Q: What does PBE give for a Ga₂Al₃As₃Sb₂(11-20) slab [R3m] (4.2 Å slab) (remark: doubtful: it includes the strain energy of another functional's geometry)?
A: The surface energy per unit area is 0.41 J m-2.

Q: What does PBE give for a monoclinic NaOH(010) slab (5.1 Å slab) (remark: doubtful: it includes the strain energy of another functional's geometry)?
A: The surface energy per unit area is 0.49 J m-2.

Q: What does PBE give for the (11-20) face of tantalum niobium carbide (TaNbC) [P3m1] (6.2 Å slab)?
A: The WF is 2.95 eV.

Task: estimate the BLYP result for Ru₂Cu₃Al₅ intermetallic [C2/m].
Answer: electronic density of states near the Fermi level (within about 0.4 eV) 0.329 states/eV per atom

Q: What does PBE give for the S_W× defect in a sheet of WSSe (36-atom host supercell) (remark: doubtful)?
A: The electron affinity χ is 4.27 eV.

Task: estimate the PBE+D3(BJ) result for Bi2Sb2STeSe4 [Cm].
Answer: V/N 27.8 Å^3/atom

Task: estimate the HSE06@PBE result for the V_O× defect (site 2 of 2) in gallium aluminum oxide (GaAlO₃) [R32] (40-atom host supercell).
Answer: calculated widest DOS gap near the Fermi level E_F 4.174 eV and calculated occupied-unoccupied gap 4.174 eV
Experimentally, GaAlO3 (alloy, R-3c) has a band gap of 6.45 eV (film, XPS energy-loss onset).

Task: estimate the SevenNet-0 (machine-learned potential) result for the Sn_Sb defect in Al₅As₄Sb [I-4] (1 out of 4).
Answer: substitution energy E_sub 0.79 eV